Simulation summary

wurtzite GaN alloyed with Gd at 16.7% of the cation sites ((0001) film, -3% epitaxial strain, one Ga40Gd8N48 SQS supercell) was studied in r2SCAN+rVV10 (remark: not checked against measurements), where its cell length a equals 3.191 angstrom and its lattice parameter c equals 5.390 angstrom.
zinc and silicon co-doped GaN, hexagonal BN-like polymorph with planarity enforced, 4.17% and 4.17% of cation sites respectively (relaxed lattice parameters and positions (zero stress), one Ga44Zn2Si2N48 SQS, no configurational averaging) was studied in DFT-LDA (remark: not checked against measurements), where its cell length a equals 3.271 angstrom and its lattice parameter c equals 4.660 angstrom.
Y-doped zinc-blende Al0.75Sc0.25N (16.7% of cations replaced) (relaxed lattice parameters and positions (zero stress), one Al28Sc12Y8N48 SQS, no configurational averaging) was studied in r2SCAN+rVV10 (remark: not checked against measurements), where its cell length a equals 4.632 angstrom.
Within r²SCAN, Si-substituted Al0.75Sc0.25N in the rocksalt structure (cation-site occupancy: 18.8% Si, 6.25% compensating vacancies) (relaxed lattice parameters and positions (zero stress), one Al24Sc12Si9N48 SQS, no configurational averaging) (remark: not checked against measurements) is found to have a cell length a of 4.167 angstrom.
wurtzite AlN alloyed with Mg and Ti at 16.7% and 16.7% of the cation sites, respectively (relaxed lattice parameters and positions (zero stress), one Al32Mg8Ti8N48 SQS, no configurational averaging) was studied in HSE (remark: not checked against measurements), where its cell length a equals 3.186 angstrom and its lattice parameter c equals 5.003 angstrom.
Pca2₁ Hf0.5Zr0.5O2 with 6.25% Ca on cation sites, compensated by vacancies on 3.12% of O sites ((111) film, +2% epitaxial strain, one Hf15Zr15Ca2O62 SQS supercell) was studied in DFT-LDA (remark: not checked against measurements), where its cell length a equals 5.225 angstrom, its b-axis lattice constant equals 5.046 angstrom and its lattice parameter c equals 5.085 angstrom.
In experiments on SrAg5 (P6/mmm), a = 5.644, c = 4.631 Å (diffraction). Within RPBE, hexagonal SrAg5 in P6/mmm is found to have a cell length a of 5.8522 angstrom and a c of 4.7369 angstrom.
Within GGA-PBEsol, zinc blende AlN co-doped with 8.33% Ca and 8.33% Ti on the cation sites (relaxed lattice parameters and positions (zero stress), one Al40Ca4Ti4N48 SQS, no configurational averaging) (remark: not checked against measurements) is found to have a cell length a of 4.459 angstrom.
polar orthorhombic (Pca21) Hf0.5Zr0.5O2 ((101) film at +2% biaxial strain, one quasi-random Hf16Zr16O64 cell) was studied in DFT-LDA (remark: not checked against measurements), where its cell length a equals 5.203 angstrom, its b-axis lattice constant equals 5.097 angstrom and its lattice parameter c equals 5.024 angstrom.
Within GGA-PBEsol, the polar Pca2₁ phase of HfO2 with 12.5 cat.% Al and compensating vacancies on 3.12% of O sites, the Al filling adjacent cation planes perpendicular to b in turn (unstrained Hf28Al4O62 supercell) (remark: not checked against measurements) is found to have a cell length a of 5.210 angstrom, a b-axis lattice constant of 4.962 angstrom and a lattice parameter c of 5.035 angstrom.
Within r2SCAN+rVV10, layered hexagonal (held flat) Al0.67Sc0.33N with Gd on 2.08% of the cation sites (stress-free, one quasi-random Al31Sc16GdN48 cell) (remark: not checked against measurements) is found to have a cell length a of 3.447 angstrom and a lattice parameter c of 4.300 angstrom.
Experiment gives VNi3 (I4/mmm) a = 3.54, c = 7.22 Å (diffraction). Within r²SCAN, D022 VNi3 in I4/mmm is found to have a cell length a of 3.489 angstrom and a c of 7.1316 angstrom.
In-doped zinc-blende GaN (25% of cations replaced) (relaxed lattice parameters and positions (zero stress), one Ga36In12N48 SQS, no configurational averaging) was studied in r²SCAN (remark: not checked against measurements), where its cell length a equals 4.622 angstrom.
Experimentally, Pd5In3 (Pbam) has a = 5.6, b = 11.02, c = 4.239 Å (diffraction, on the paper's own axes). Within r²SCAN, orthorhombic Pd5In3 in Pbam (axis convention c < a < b) is found to have a cell length a of 5.658 angstrom, a cell length b of 11.141 angstrom and a c of 4.247 angstrom.
a face-centered cubic random alloy of composition Cu0.917Zn0.083 was studied in r²SCAN, where its unit cell parameter a equals 3.592 angstrom, its mean Cu-Cu bond distance equals 2.538 angstrom, its average Cu-Zn bond length, d_avg equals 2.551 angstrom and its mean Zn-Zn bond distance equals 2.618 angstrom.
Within DFT-LDA, polar orthorhombic (space group No. 29) Hf0.5Zr0.5O2 co-substituted with La (3.12% of cation sites) and Ga (3.12% of cation sites) plus compensating O-site vacancies (1.56% of O sites) (relaxed lattice parameters and positions (zero stress), one Hf15Zr15LaGaO63 SQS, no configurational averaging) (remark: not checked against measurements) is found to have a cell length a of 5.200 angstrom, a b-axis lattice constant of 4.988 angstrom and a lattice parameter c of 5.034 angstrom.
Within HSE, wurtzite Al0.75Sc0.25N with La on 2.08% of the cation sites (stress-free, one quasi-random Al35Sc12LaN48 cell) (remark: not checked against measurements) is found to have a cell length a of 3.236 angstrom and a lattice parameter c of 5.030 angstrom.
wurtzite GaN with Mg on 8.33% of the cation sites and Ti on 8.33% of the cation sites ((0001) film at -2% biaxial strain, one quasi-random Ga40Mg4Ti4N48 cell) was studied in r²SCAN (remark: not checked against measurements), where its cell length a equals 3.146 angstrom and its lattice parameter c equals 5.246 angstrom.
Within r²SCAN, tetragonal Mg2Rh in I4/mmm is found to have a cell length a of 3.1839 angstrom and a c of 9.9884 angstrom.
Within GGA-PBEsol, zinc blende AlN co-doped with 25% Zn and 8.33% W on the cation sites (relaxed lattice parameters and positions (zero stress), one Al32Zn12W4N48 SQS, no configurational averaging) (remark: not checked against measurements) is found to have a cell length a of 4.458 angstrom.
In experiments on Zr2CS (P63/mmc), a = 3.4, c = 12.13 Å (MAX phase). zirconium carbosulfide MAX phase in P63/mmc was studied in r²SCAN, where its cell length a equals 3.428 angstrom and its c equals 12.197 angstrom.
B-doped zinc-blende Ga0.75Sc0.25N (12.5% of cations replaced) (relaxed lattice parameters and positions (zero stress), one Ga30Sc12B6N48 SQS, no configurational averaging) was studied in GGA-PBEsol (remark: not checked against measurements), where its cell length a equals 4.493 angstrom.
Within DFT-LDA, wurtzite GaN doped with Hf (6.25% of cation sites), charge-compensated by cation vacancies (2.08% of cation sites) (relaxed lattice parameters and positions (zero stress), one Ga44Hf3N48 SQS, no configurational averaging) (remark: not checked against measurements) is found to have a cell length a of 3.180 angstrom and a lattice parameter c of 5.154 angstrom.
polar orthorhombic (Pca21) HfO2 with Be on 6.25% of the cation sites and compensating vacancies on 3.12% of the O sites (stress-free, one quasi-random Hf30Be2O62 cell) was studied in DFT-LDA (remark: not checked against measurements), where its cell length a equals 5.158 angstrom, its b-axis lattice constant equals 4.989 angstrom and its lattice parameter c equals 5.004 angstrom.
Within r2SCAN+rVV10, Pca2₁ HfO2 with 3.12% Ca on cation sites, compensated by vacancies on 1.56% of O sites ((001) film, +3% epitaxial strain, one Hf31CaO63 SQS supercell) (remark: not checked against measurements) is found to have a cell length a of 5.392 angstrom, a b-axis lattice constant of 5.172 angstrom and a lattice parameter c of 4.983 angstrom.
layered hexagonal (held flat) AlN with Be on 2.08% of the cation sites and O on 2.08% of the anion sites (stress-free, one quasi-random Al47BeN47O cell) was studied in DFT-LDA (remark: not checked against measurements), where its cell length a equals 3.272 angstrom and its lattice parameter c equals 4.096 angstrom.
Within DFT-LDA, Pca2₁ HfO2 with 3.12% Sr on cation sites, compensated by vacancies on 1.56% of O sites ((111) film, -2% epitaxial strain, one Hf31SrO63 SQS supercell) (remark: not checked against measurements) is found to have a cell length a of 5.150 angstrom, a b-axis lattice constant of 4.947 angstrom and a lattice parameter c of 4.986 angstrom.
perovskite SrTiO3:Hf (1 Hf_Ti per 4 f.u.) ((111) epilayer, in-plane strain ε∥ = +2%, space group P1, pseudocubic a ≤ b ≤ c) was studied in r2SCAN+rVV10 (remark: not checked against measurements; for one orientation of the dopants), where its a-axis length equals 3.973 angstrom, its b-axis length equals 3.977 angstrom, its c equals 3.999 angstrom, its volume per formula unit equals 63.16 Å3, its mean metal–anion–metal bridging angle between octahedra equals 167.2 degrees and its maximum angular distortion of the unit cell from 90° equals 1.4 degrees.
Sn-alloyed polar Pca2₁ Hf0.5Zr0.5O2 with Sn on 6.25% of cation sites (relaxed lattice parameters and positions (zero stress), one Hf15Zr15Sn2O64 SQS, no configurational averaging) was studied in HSE (remark: not checked against measurements), where its cell length a equals 5.270 angstrom, its b-axis lattice constant equals 5.041 angstrom and its lattice parameter c equals 5.075 angstrom.
wurtzite AlN alloyed with Zn and Ta at 25% and 12.5% of the cation sites, respectively (relaxed lattice parameters and positions (zero stress), one Al30Zn12Ta6N48 SQS, no configurational averaging) was studied in r2SCAN+rVV10 (remark: not checked against measurements), where its cell length a equals 3.187 angstrom and its lattice parameter c equals 5.076 angstrom.
Experiment gives V2H (I41/amd) a = 6.035 Å (β1, tetragonal, neutron diffraction). Within r²SCAN, V2H in I41/amd is found to have a cell length a of 5.856 angstrom and a c of 6.645 angstrom.
Within GGA-PBEsol, wurtzite GaN alloyed with Er at 50% of the cation sites (relaxed lattice parameters and positions (zero stress), one Ga24Er24N48 SQS, no configurational averaging) (remark: not checked against measurements) is found to have a cell length a of 3.518 angstrom and a lattice parameter c of 5.230 angstrom.